DFT results

At the GLLB-SC level, Ba2BiTaO6 (C2/m) (-1.5% uniaxial strain along [010]) (remark: doubtful) shows a hole effective mass (harmonic mean over directions) of 0.464 m_0.

According to HLE17, Mo2O2ICl7 (P1) (remark: doubtful) has a hole effective mass (harmonic mean over directions) of 3.511 m_0.

According to r2SCAN meta-GGA, monoclinic PbSi4O9 (C2) (remark: doubtful) has a hole effective mass (harmonic mean over directions) of 2.543 m_0.

At the DFT (PBEsol) level, rhombohedral RbBaCl3 (R-3) (in the unit cell of RbPbCl3) shows a hole effective mass (harmonic mean over directions) of 3.470 m_0.

According to optB88-vdW, CaMgO2 (Pmmn) has a hole effective mass (harmonic mean over directions) of 0.917 m_0.

At the rev-vdW-DF2 level, monoclinic Te2O2SeS (Pm) (+1% (001) biaxial strain) (remark: doubtful: it relaxed to a cell whose proportions differ from the given one's by over 8%) shows a hole effective mass (harmonic mean over directions) of 0.547 m_0, a median photon energy of the optical transitions of 3.177 eV, an energy relative to the unstrained structure of 0.882 meV per atom and a mean in-plane normal stress in the tension-positive convention of 0.820 GPa.

According to rVV10, triclinic C14H10B2Cl4O4 (P-1) (remark: doubtful) has a hole effective mass (harmonic mean over directions) of 3.280 m_0.

At the GLLB-SC level, monoclinic AsS3F (Pc) (in the unit cell of PS3F) shows a hole effective mass (harmonic mean over directions) of 0.893 m_0.

According to BEEF-vdW, orthorhombic MgAl2Se4 (Ima2) (C2 configuration) has a hole effective mass (harmonic mean over directions) of 0.866 m_0, a highest zone-center phonon frequency of the computed cell of 397.7 cm-1 and a total energy with respect to the P-42m-ordered phase of 28.61 meV per atom.

According to mBJ, orthorhombic CaB4O7 (Cmcm) (+1.2% (001) biaxial strain) has a hole effective mass (harmonic mean over directions) of 3.402 m_0.

At the r2SCAN meta-GGA level, monoclinic Zn2Ga2N2SO (Pm) shows a hole effective mass (harmonic mean over directions) of 0.441 m_0.

At the SCAN level, K3AlP2 (C2/c) (remark: doubtful) shows a hole effective mass (harmonic mean over directions) of 1.981 m_0.

At the r2SCAN meta-GGA level, monoclinic CuBi3O6 (P2/m) (remark: doubtful) shows a hole effective mass (harmonic mean over directions) of 2.221 m_0.

At the r2SCAN meta-GGA level, orthorhombic PbCd2SSe2 (Imm2) (remark: doubtful) shows a hole effective mass (harmonic mean over directions) of 1.000 m_0.

According to r2SCAN meta-GGA, orthorhombic ordered In0.2Ga0.8P0.4As0.6 (Imm2) (under uniaxial strain of -2% in the [010] direction) has a hole effective mass (harmonic mean over directions) of 0.311 m_0.

According to rev-vdW-DF2, hexagonal WS2 (P-6m2) (under an applied pressure of 3 GPa) has a hole effective mass (harmonic mean over directions) of 0.826 m_0. In experiments on WS2 (single layer, P63/mmc), the hole mass is 0.39 m_e (monolayer, film, 300 K, parabolic fit of ARPES bands).

At the r2SCAN meta-GGA level, monoclinic ordered In0.4Al0.6N (C2/m) (+2% (001) biaxial strain) shows a hole effective mass (harmonic mean over directions) of 0.601 m_0, an energy relative to the unstrained structure of 9.535 meV per atom and a mean in-plane normal stress in the tension-positive convention of 7.493 GPa.

At the vdW-DF2 level, triclinic C18H12N4 (P-1) (+3% (001) biaxial strain) (remark: doubtful) shows a hole effective mass (harmonic mean over directions) of 1.207 m_0.

At the mBJ level, orthorhombic ZnGeN2 (Pna21) shows a hole effective mass (harmonic mean over directions) of 0.638 m_0.

According to r2SCAN meta-GGA, trigonal RbLiMoO4 (P31c) (remark: doubtful) has a hole effective mass (harmonic mean over directions) of 3.714 m_0.

At the rev-vdW-DF2 level, tetragonal VPO5 (P4/nmm) shows a hole effective mass (harmonic mean over directions) of 1.901 m_0 and a median photon energy of the optical transitions of 5.392 eV.

At the DFT (PBEsol) level, tetragonal KTl2TaSe4 (I-42m) shows a hole effective mass (harmonic mean over directions) of 0.508 m_0, a G_Hill of 5.59 GPa, a Young's modulus (Voigt–Reuss–Hill average) of 15.43 GPa, an elastic stiffness constant C11 of 53.67 GPa and an elastic stiffness constant C12 of 9.84 GPa.

At the TASK level, orthorhombic Mg3VO4 (Cmmm) (remark: doubtful) shows a hole effective mass (harmonic mean over directions) of 4.166 m_0.

According to EV93, monoclinic Na3Mn2BiO6 (C2) (+0.75% (001) biaxial strain) (remark: doubtful) has a hole effective mass (harmonic mean over directions) of 1.937 m_0.

According to DFT (PBEsol), tetragonal HgCoC4N4Se4 (I-4) (remark: doubtful: it relaxed to a cell whose proportions differ from the given one's by over 8%) has a hole effective mass (harmonic mean over directions) of 2.224 m_0 and a largest atomic spin magnetic moment of 2.250 μB.

According to LAK, orthorhombic Al4CO4 (Cmc21) (+6.75% [010]/[100] shear strain) (remark: doubtful) has a hole effective mass (harmonic mean over directions) of 4.922 m_0.

According to vdW-DF2, triclinic C46H26Br6N8O12 (P-1) (under an applied pressure of 1 GPa) (remark: doubtful) has a hole effective mass (harmonic mean over directions) of 6.055 m_0.

According to EV93, monoclinic C2H2N6O4 (P21/c) (under an applied pressure of 6 GPa) (remark: doubtful) has a hole effective mass (harmonic mean over directions) of 5.226 m_0.

According to HSE06 hybrid DFT, tetragonal Cu2MnHfS4 (I-42m) (-1% (010) biaxial strain) has a hole effective mass (harmonic mean over directions) of 1.328 m_0, a largest atomic spin magnetic moment of 4.440 μB, an energy relative to the unstrained structure of 1.301 meV per atom and a mean in-plane normal stress in the tension-positive convention of -1.003 GPa.

At the DFT (PBEsol) level, orthorhombic Sr2TaNO3 (Immm) (under an applied pressure of 2 GPa) shows a hole effective mass (harmonic mean over directions) of 0.333 m_0.

At the MVS level, monoclinic Au2CdSiS3Te (Cm) shows a hole effective mass (harmonic mean over directions) of 0.507 m_0.

At the r2SCAN meta-GGA level, tetragonal Pb4MgSe2Te3 (I4mm) (remark: doubtful) shows a hole effective mass (harmonic mean over directions) of 0.209 m_0.